{"compound": "MnHfSe4", "space_group": "P2/m", "method": "r²SCAN+rVV10", "logarithmic volume derivative of the magnetic moment": 0.32, "bulk modulus [GPa]": 28.7}
{"compound": "MAX-phase Hf2SnN", "method": "DFT-r2SCAN", "nitrogen 2p occupation number per atom": 4.0, "occupied N 2p band center relative to the Fermi level [eV]": -6.09}
{"compound": "La3B2N4", "space_group": "No. 71", "method": "DFT-r2SCAN", "spectral width of the hyperbolic regime [eV]": 0.07, "⟨ε2^inter⟩ (800–2500 nm)": 4.8}
{"compound": "CsAuH4", "space_group": "No. 15", "method": "DFT-r2SCAN", "mean atoms-in-molecules (AIM) basin volume for Cs [Å3]": 40.1, "mean atoms-in-molecules (AIM) basin volume for Au [Å3]": 31.5, "mean atoms-in-molecules (AIM) basin volume for H [Å3]": 11.5}
{"compound": "Ca6Au5Sn", "space_group": "No. 71", "method": "DFT-r2SCAN", "product of resistivity and electron mean free path along the least favourable axis [×10⁻¹⁶ Ω m²]": 18.0}
{"compound": "KUI2Br8", "space_group": "No. 2", "method": "r²SCAN+rVV10", "in-plane effective electron mass m*e,∥ [m0]": 3.1, "m*_DOS (electrons) [m0]": 5.1, "effective density of states for electrons at T = 300 K [per cm³]": 2.9e+20, "energy offset of the next same-spin conduction band [eV]": 0.04, "opposite-spin CB edge relative to the overall CB minimum [eV]": 0.35, "hole effective mass mp* [m0]": 9.5}
{"compound": "Ba2MgAgZn2", "space_group": "Ibam", "method": "DFT-r2SCAN", "rigidity modulus [GPa]": 9.2, "modulus of elasticity in tension [GPa]": 24.4, "lateral contraction ratio ν": 0.33, "density [g/cc]": 4.96, "bulk modulus [GPa]": 23.9, "A^U": 2.0}
{"compound": "HfCu2Zn3", "space_group": "No. 191", "method": "DFT-r2SCAN", "reflectivity at 450 nm [%]": 44, "reflectivity at 550 nm [%]": 55, "reflectivity at 633 nm [%]": 60, "reflectivity at 650 nm [%]": 61}
{"compound": "C14H14CuN4O6", "space_group": "No. 2", "method": "r²SCAN+rVV10", "hole effective mass along b [m0]": 1.8}
{"compound": "ZnO", "space_group": "No. 108", "method": "DFT-r2SCAN", "volume [Å3/atom]": 13.2, "measured": "ZnO (P63mc): volume = 11.80 Å³/atom (diffraction)"}
{"compound": "SrGa2O4", "space_group": "I-42d", "method": "DFT-r2SCAN", "mean atoms-in-molecules (AIM) basin volume for Sr [Å3]": 15.8, "mean atoms-in-molecules (AIM) basin volume for Ga [Å3]": 8.9, "mean atoms-in-molecules (AIM) basin volume for O [Å3]": 15.0}
{"compound": "La3ScP5", "space_group": "No. 193", "method": "DFT-r2SCAN", "g(EF) [per eV per atom]": 0.27}